DFT results

CdHgTe$_{2}$ [P$\bar{4}$m2, tetragonal] | DFT-PBEsol | shear modulus (Hill average): 13.76 GPa | Young's modulus (Hill average): 37.21 GPa | elastic constant C11: 64.60 GPa | elastic constant C12: 25.15 GPa | elastic constant C13: 36.58 GPa | elastic constant C33: 52.51 GPa
TaNb$_{3}$N$_{4}$ [P$\bar{6}$m2, hexagonal] | MACE-MPA-0 (machine-learned potential) | volume: 11 Å³/atom
La3Y3TaNbS14 [P1] | DFT-PBEsol (remark: doubtful) | hole mass (harmonic mean over directions): 1.605 m_e
rock-salt TiN [Fm-3m], +1% biaxial strain in the (110) plane | DFT-PBEsol | lowest optical phonon at the zone centre (negative if imaginary): 503.4 cm⁻¹
α-PbO2-type MgH$_{2}$, ε$_{biax}$ = +2% in the (001) plane | TPSS | hole mass (harmonic mean over directions): 1.023 m_e
Ba$_{2}$Zn$_{3}$O$_{5}$ [Immm, orthorhombic], at 4 GPa | rigid-ion Morse (force field) | volume: 14 Å³/atom
CdZnS$_{2}$ [P$\bar{4}$m2, tetragonal] | DFT-PBEsol | volume: 22 Å³/atom
L10 AuCu | MACE-MPA-0 (machine-learned potential) | bulk modulus: 132 GPa; vs lab value: AuCu (alloy, Fm-3m): bulk modulus 163 GPa ((C11+2C12)/3 from measured elastic constants)
CdHgBr$_{2}$I$_{2}$ [P$\bar{4}$m2, tetragonal], ε$_{biax}$ = +3% in the (001) plane | PBEsol+D3(BJ) | calculated smallest direct gap: 1.147 eV
LaTe$_{2}$I$_{2}$, isolated sheet, at the lattice parameters of HfTe$_{2}$I$_{2}$ | DFT (LDA) | calculated band gap: 0.4 eV
SiGe [P-6m2], at 1 GPa | DFT-PBE | volume: 22 Å³/atom
CsLiH$_{4}$SO$_{5}$ [Cm, monoclinic] | PBEsol+D3(BJ) (remark: doubtful: it includes the strain energy of another functional's geometry) | energy of formation: -1.6 eV/atom
In3Ga2P5 [I-4m2], +2.4% uniaxial strain along [100] | PET-MAD-S 1.6 (machine-learned potential) | volume: 24 Å³/atom
pentlandite Co$_{9}$S$_{8}$, +2.25% equibiaxial strain in (001), other strain components zero | MACE-MPA-0 (machine-learned potential) | energy relative to the unstrained cell: 13.28 meV/atom | mean in-plane stress, positive in tension: 6.360 GPa
Ge$_{3}$Si$_{3}$N$_{8}$ [Pm, monoclinic] | BLYP | calculated smallest direct gap: 3.514 eV
Ca$_{2}$TiMnO$_{6}$ [P4/mmm, tetragonal] | PET-OMat-S (machine-learned potential) | bulk modulus: 163 GPa
In$_{4}$Ga$_{2}$P$_{3}$As$_{3}$ [Cm, monoclinic] | r2SCAN+D3(BJ) | calculated smallest direct gap: 0.683 eV
rock-salt InN [Fm-3m], +1.6% uniaxial strain along [001], other dimensions held | DFT-PBEsol | lowest optical phonon at the zone centre (negative if imaginary): 225.1 cm⁻¹
MnFeNi [Imm2, orthorhombic], ε$_{biax}$ = +2.4% in the (001) plane | TPSS (remark: doubtful) | mean Fermi velocity: 2.214 10⁵ m/s
Ti$_{3}$PdSi$_{4}$ [Pm, monoclinic], ε$_{biax}$ = -2% in the (001) plane | LAK | calculated band gap: 0.0 eV
NbP [I4$_{1}$md, tetragonal], at 4 GPa | DFT-PBEsol | lowest optical phonon at the zone centre (negative if imaginary): 189.5 cm⁻¹
WN [P6$_{3}$/mmc, hexagonal] | DFT-PBE | volume: 10 Å³/atom; vs lab value: WN (P-6m2): volume 10.23 Å³/atom (diffraction)
WReO6 [P4/mmm] | PET-MAD-S 1.6 (machine-learned potential) | shear modulus (Hill average): 125.9 GPa | Young's modulus (Hill average): 321.4 GPa | elastic constant C11: 622.2 GPa | elastic constant C12: 57.72 GPa | elastic constant C13: 50.37 GPa | elastic constant C33: 596.0 GPa
GaAl$_{4}$Sb$_{5}$ [Cm, monoclinic] | DFT-PBEsol | mean electron mass: 0.19 m_e